DFT results

Formula, Symmetry, Theory, Remark, Formation energy [eV per atom], experimental value
SnZnO2, "P4mm, tetragonal", DFT (r2SCAN), doubtful: it includes the strain energy of another functional's geometry, -1.2, -
Zr3HfO8, P-43m, SevenNet-l3i5 (machine-learned potential), -, -3.4, -
NbW2Al, "Fm-3m, cubic", optB88-vdW, -, 0.1, -
Cu2PBr, "P3m1, trigonal", PET-OMAD-S (machine-learned potential), doubtful: it includes the strain energy of another functional's geometry, -0.1, -
MnGaSe2Cl, "P2/m, monoclinic", MACE-MPA-0 (machine-learned potential), not the ground state, -0.5, -
Pb2CdSn3Te6, "P4/mmm, tetragonal", DFT-PBE, -, -0.3, -
GaB5N5Sb, "P3m1, trigonal", DFT (LDA), doubtful: it includes the strain energy of another functional's geometry, -0.3, -
MnVC2, P-6m2, DFT-PBE, doubtful: it includes the strain energy of another functional's geometry, -0.1, -
Pb2ZnF6, "I4/mmm, tetragonal", SevenNet-0 (machine-learned potential), -, -2.3, -
roquesite (CuInS2), -, PET-MAD-S 1.6+D3(BJ) (machine-learned potential), -, -0.7, formation enthalpy -221.7 kJ/mol
rocksalt TmN, -, DFT (r2SCAN), doubtful: it includes the strain energy of another functional's geometry, -1.7, formation enthalpy -334 kJ/mol (rock salt)
VNbSe4, P21/c, DFT-PBEsol, -, -0.7, -